Q: What does HSE06@PBE give for an isolated sheet of trigonal ZrSSe (space group P3m1) (5-layer stack)?
A: The computed band gap is 1.47 eV.
Measurements on bulk ZrSSe (alloy, P-3m1) find a band gap of 1.32 eV (optical absorption).